First-principles data

We ran HSE06 on the yttrium iron silicide YFeSi (P4/nmm, No. 129) and found that its near-Fermi-level density of states (DOS, window half-width ≈ 0.2 eV) is 0.554 states/eV per atom. When BaCaAg4Sn4 intermetallic (Cmmm, No. 65) is calculated with PBEsol, the volume is 25.0 Å3/atom. We ran LDA on IrB (iridium monoboride) (P-6m2, No. 187) (remark: without LO-TO splitting) and found that its top zone-centre optical mode is 574 cm⁻¹. Experimentally, PdTe2 (P-3m1) has a volume of 23.90 Å³/atom (113 K, diffraction). When PdTe2 (P-3m1) is calculated with vdW-DF2, the volume is 29.9 Å3/atom.